Simulation summary

## kesterite Ag2ZnGeS4
PET-MAD-S 1.6 (machine-learned potential) results
mean atomic volume: 21.5 Å^3/atom

## Ge5Si3 (R3m), +3% biaxial strain in the (0001) plane
PET-OMat-S (machine-learned potential) results
mean atomic volume: 23.6 Å^3/atom

## CdTiBi<sub>2</sub> (#160), in the unit cell of CdTiSb<sub>2</sub>
HSE results
theoretical minimum direct band gap: 0.638 eV

## RbBe2BO3F2 (R32)
GGA-PBE results
formation energy: -2.85 eV/atom

## Ni<sub>3</sub>O<sub>2</sub> (#166)
GGA-PBEsol results
mean atomic volume: 10.8 Å^3/atom

## PbCdTe<sub>2</sub> (#160)
revPBE results
electron effective mass m*: 0.22 m0

## InBTeF<sub>4</sub> (#216)
SevenNet-l3i5 (machine-learned potential) results
formation energy: -2.00 eV/atom

## zhangpeishanite (BaFCl)
GGA-PBE results
mean atomic volume: 23.5 Å^3/atom
observed: volume 23.56 Å³/atom (diffraction)

## La2CuMg (P4/mmm)
GGA-PBEsol results
DOS near E<sub>F</sub> (about ±0.2 eV): 1.157 states/eV per atom
⟨v<sub>F</sub>⟩: 2.910 10⁵ m/s

## dhcp Al
r²SCAN results
DOS near E<sub>F</sub> (about ±0.2 eV): 0.369 states/eV per atom
⟨v<sub>F</sub>⟩: 13.77 10⁵ m/s

## vacancy-ordered double perovskite Rb<sub>2</sub>TeCl<sub>6</sub>, -1.2% isotropic strain within the (001) plane
AM05 results
remark: doubtful
directional harmonic mean hole mass ⟨1/m<sub>h</sub>*⟩⁻¹: 2.040 m0

## BiGaSe<sub>2</sub>Te (#160)
PBE+D3 results
electronic density of states at the Fermi level N(E<sub>F</sub>): 0.087 states/eV per atom

## TaO2F (P4/mmm), -0.75% uniaxial strain along [110]
GGA-PBEsol results
a-axis lattice constant: 3.858 Å
c: 4.063 Å
mass per unit volume: 6.369 g/cm3
average nearest-neighbor distance: 1.955 Å
shortest O–X distance (X in the first shell): 1.929 Å
longest O–neighbour distance in the first coordination sphere: 1.929 Å

## rock-salt CsCl
DFT-LDA results
mean atomic volume: 38.0 Å^3/atom
observed: volume 43.24 Å³/atom (diffraction)

## cubic BaTiO<sub>3</sub>
r²SCAN results
minimum optical phonon frequency ω<sub>min</sub> at the Γ point (imaginary modes negative): -210.7 cm⁻¹

## β-Hg
r²SCAN results
remark: doubtful: it relaxed to a cell whose proportions differ from the given one's by over 8%
C13: 16.24 GPa
C33: 20.15 GPa
C44: 4.63 GPa
isotropic Poisson ratio (VRH): 0.413
polycrystalline P-wave velocity: 1.339 km s⁻¹
isotropic aggregate V<sub>S</sub>: 0.517 km s⁻¹
observed: Hg (solid, R-3m): Poisson's ratio 0.364 (83 K), longitudinal speed of sound 1.7 km/s (solid, probably near melting point)